When Li₃PdGa₂Al₃ (space group P6̄2m) is calculated with PBEsol, the single-crystal elastic constant C44 is 23.99 GPa, the VRH Poisson's ratio is 0.276, the longitudinal wave velocity of the polycrystalline aggregate is 5.337 km s⁻¹, the aggregate shear-wave velocity VS is 2.970 km s⁻¹ and the Debye temperature from elastic constants is 398.0 K.

When MgTl2CdF6 (space group P4/mmm) is calculated with PET-MAD-S 1.6 (machine-learned potential), the single-crystal elastic constant C44 is 21.85 GPa, the VRH Poisson's ratio is 0.326, the longitudinal wave velocity of the polycrystalline aggregate is 3.908 km s⁻¹, the aggregate shear-wave velocity VS is 1.985 km s⁻¹ and the Debye temperature from elastic constants is 266.1 K.

When Li₇Au₂ (space group P3̄1m) is calculated with SevenNet-l3i5 (machine-learned potential), the single-crystal elastic constant C44 is 10.97 GPa, the VRH Poisson's ratio is 0.369, the longitudinal wave velocity of the polycrystalline aggregate is 2.841 km s⁻¹, the aggregate shear-wave velocity VS is 1.295 km s⁻¹ and the Debye temperature from elastic constants is 166.0 K.

When AgGaTe2 (I-42d) is measured, the longitudinal speed of sound is 2.99 km/s. When AgGaTe2 (chalcopyrite, I-42d) is measured, the Debye temperature is 212 K. We ran PET-OMat-S (machine-learned potential) on silver gallium ditelluride (space group P4̄m2) and found that its single-crystal elastic constant C44 is 22.29 GPa, its VRH Poisson's ratio is 0.324, its longitudinal wave velocity of the polycrystalline aggregate is 3.285 km s⁻¹, its aggregate shear-wave velocity VS is 1.675 km s⁻¹ and its Debye temperature from elastic constants is 176.4 K.

We ran PET-OMat-S (machine-learned potential) on VRuCoGa (space group P4mm) and found that its single-crystal elastic constant C44 is 94.81 GPa, its VRH Poisson's ratio is 0.311, its longitudinal wave velocity of the polycrystalline aggregate is 5.841 km s⁻¹, its aggregate shear-wave velocity VS is 3.057 km s⁻¹ and its Debye temperature from elastic constants is 434.0 K.

We ran MACE-MPA-0 (machine-learned potential) on ZnAl4As4S (space group R3m) and found that its single-crystal elastic constant C44 is 29.69 GPa, its VRH Poisson's ratio is 0.312, its longitudinal wave velocity of the polycrystalline aggregate is 5.768 km s⁻¹, its aggregate shear-wave velocity VS is 3.015 km s⁻¹ and its Debye temperature from elastic constants is 354.0 K.

We ran PBEsol on TiNi₇ (space group P6̄m2) (with the lattice vectors of VNi₇) and found that its single-crystal elastic constant C44 is 74.95 GPa, its maximum spin magnetic moment on a single atom is 0.302 Bohr magnetons, its VRH Poisson's ratio is 0.339, its longitudinal wave velocity of the polycrystalline aggregate is 6.393 km s⁻¹, its aggregate shear-wave velocity VS is 3.155 km s⁻¹ and its Debye temperature from elastic constants is 480.9 K.

When Ti₄Al₃ (space group P6/mmm) is calculated with SevenNet-0 (machine-learned potential), the single-crystal elastic constant C44 is 35.54 GPa, the VRH Poisson's ratio is 0.356, the longitudinal wave velocity of the polycrystalline aggregate is 6.385 km s⁻¹, the aggregate shear-wave velocity VS is 3.021 km s⁻¹ and the Debye temperature from elastic constants is 396.3 K.